Calculated properties

* MgBe2Te3 in Cc, B substituting for Be (site 1 of 2), 1 in 12: DFT (PBEsol) (remark: doubtful) total magnetization of the cell 0.169 μB, highest spin magnetic moment among all atomic sites 0.040 μB
* SnTi4C2P in P-6m2, hexagonal: DFT (PBEsol) average volume per atom 13 Å^3/atom
* GaAl2In2Sc2N7 in Cm, monoclinic: HSE06 hybrid DFT calculated band gap Eg 3.1 eV
* SnPd2Ca in P63/mmc, hexagonal, neutral missing Ca atom, 32 atoms/cell: rev-vdW-DF2 density of electronic states g(E) within roughly 0.4 eV on either side of the Fermi level 0.501 states/eV per atom
* PtRhW in Imm2, orthorhombic, (100) surface plane, slab thickness = 5.5 Å: r2SCAN meta-GGA ⟨dNN⟩ 2.558 Å, vertical distance between the film's topmost and bottommost nuclei 4.112 Å, minimum interatomic distance 2.518 Å
* TiMg6O8 in Fm-3m, cubic, Na-on-Mg substitution, 1/24 substitution: PET-OMat-S+D3(BJ) (machine-learned potential) substitution energy E_sub 2.9 eV
* PdNi3Se6 in R3: HSEsol density of electronic states g(E) within roughly 0.4 eV on either side of the Fermi level 0.424 states/eV per atom
* PdNb2 in I4/mcm, tetragonal, (101) surface plane, slab thickness = 7.9 Å: BEEF-vdW (remark: doubtful: it includes the strain energy of another functional's geometry) γ_surf 2.0 J/m^2
* VSrO3 in P21/m, monoclinic: PBEsol+DMFT largest paramagnetic-state d-shell local moment at long times 1.000 μB, highest instantaneous on-site magnetic moment of the d electrons 1.580 μB
* PbCa2I6 in R-3m, rhombohedral, neutral missing I atom (site 1 of 3), 36 atoms/cell: SCAN+rVV10 total magnetization of the cell 1 μB, highest spin magnetic moment among all atomic sites 0.045 μB
* ReB2-type ruthenium diboride, (10-10) surface plane, slab thickness = 7.5 Å: MGGAC electron work function 4.9 eV
* SnCoFeTi in F-43m, cubic: DFT (PBEsol) lattice constant a 5.985 Å [observed: a = 6.069 Å (polycrystal, 295 K, powder XRD)]
* CdAl4P4Se in R3m, Sb substituting for Se, 1 in 4: r²SCAN+rVV10 (remark: doubtful: the moment doesn't fit the electron count, so bands are partly filled on this k-mesh) total magnetization of the cell 0.778 μB, highest spin magnetic moment among all atomic sites 0.221 μB
* Al3Cu2 in P-3m1, trigonal, (11-20) surface plane, slab thickness = 8.2 Å: DFT-LDA (remark: doubtful: it includes the strain energy of another functional's geometry) γ_surf 1.2 J/m^2
* Au2Cs3Br in P4/mmm, tetragonal: DFT-LDA (remark: doubtful) me* 0.33 mₑ
* BiRh2La5 in Fmmm, orthorhombic, Pb-on-Bi substitution, 1/4 substitution: HSE06 hybrid DFT calculated occupied-unoccupied gap 0.000 eV
* Ti2V2O7 in P-1, triclinic: DFT (PBEsol) (remark: doubtful: the gap is so narrow that the bands may be crossed or inverted) calculated band gap Eg 0.1 eV
* gamma-iron disilicide, (110) surface plane, slab thickness = 7.6 Å: r²SCAN+rVV10 electron work function 4.9 eV [observed: FeSi2 (Cmce): work function = 4.7 eV (film, ultraviolet photoelectron spectroscopy)]
* Ag2GeSbS4 in Pmn21, orthorhombic, (110) surface plane, slab thickness = 10.3 Å: DFT-LDA VBM depth below vacuum 5.1 eV
* NiPd2, film with its surfaces parallel to the (001) planes, ~12 Å slab cut parallel to {110} of the cubic parent structure, with Rh occupying the outermost Pd sites: HSE06 hybrid DFT density of electronic states g(E) within roughly 0.2 eV on either side of the Fermi level 0.357 states/eV per atom, spin polarisation in the vicinity of the Fermi level -41.36 %, highest spin magnetic moment among all atomic sites 1.427 μB
* PbZnCa in P63mc, hexagonal: r2SCAN meta-GGA lattice constant a 4.725 Å, c-axis lattice parameter 7.694 Å, D_calc 6.980 g/cm^3, ⟨dNN⟩ 2.911 Å, minimum interatomic distance 2.825 Å
* In3MgSr4 in R-3m, rhombohedral: PET-OMat-S (machine-learned potential) average volume per atom 34 Å^3/atom
* RhRuSrP2 in I-4m2, tetragonal, K-on-Sr substitution, 1/5 substitution: DFT-LDA (remark: doubtful: it includes the strain energy of another functional's geometry) substitution energy E_sub 1.5 eV
* Al4Cu2Nb3 in C2/m, monoclinic: SevenNet-l3i5 (machine-learned potential) average volume per atom 16 Å^3/atom
* VNbO4 in I41/a, (001) surface, 5.1 Å film: HISS VBM depth below vacuum 7.1 eV
* In2PdZr in P4/mmm, tetragonal: DFT (PBEsol) θD^el 281.5 K
* InAg3 in P63/mmc, hexagonal, (10-10) surface plane, slab thickness = 10.2 Å: PBEsol+D3(BJ) calculated band gap Eg 0.0 eV
* GaCrB2O6 in R-3, rhombohedral, neutral missing Ga atom, 40 atoms/cell: r2SCAN meta-GGA average displacement of first-nearest-neighbor atoms away from the defect site 0.191 Å, maximum host-atom displacement 0.222 Å
* AlGaZnSc in Pmmm, orthorhombic, neutral Al-on-Sc antisite defect, pure-element reservoirs, 32-atom supercell: HSE06 hybrid DFT (remark: doubtful: it includes the strain energy of another functional's geometry) formation energy 2.9 eV
* Sn3Ir4La2Ge in P-4m2, tetragonal, neutral Ir interstitial, pure-element reservoirs, 30-atom supercell: MACE-MPA-0 (machine-learned potential) formation energy 0.9 eV
* InMgLiO3 in Imm2, orthorhombic, (010) surface plane, slab thickness = 6.4 Å: SCAN VBM depth below vacuum 5.6 eV
* InScN2 in Pmc21, orthorhombic, (010) surface plane, slab thickness = 18.3 Å: HSE06 hybrid DFT γ_surf 1.4 J/m^2